| Formula | Space group | experiment | Method | Volume [Å³/atom] |
|---|---|---|---|---|
| monoclinic AlSeF | C2/m | - | LDA | 17.6 |
| ZrPdCu4 | F-43m | - | EAM (force field) | 13.4 |
| In | I4/mmm | volume = 26.02 Å³/atom (diffraction) | vdW-DF-C09 | 26.4 |
| Cd2SiO4 | C2/m | - | MACE-MPA-0+D3(BJ) (machine-learned potential) | 10.9 |
| rhombohedral Ge₃Sn₆C | R3m | - | r2SCAN | 27.5 |
| cubic RhZn₇ | Fm3̄m | - | PET-OMat-S (machine-learned potential) | 14.4 |
| monoclinic AlIn₄Sb₃P₂ | Cm | - | HSE03 | 29.9 |
| trigonal Be₂Cd₂SeTe₃ | P3m1 | - | HSE03 | 27.1 |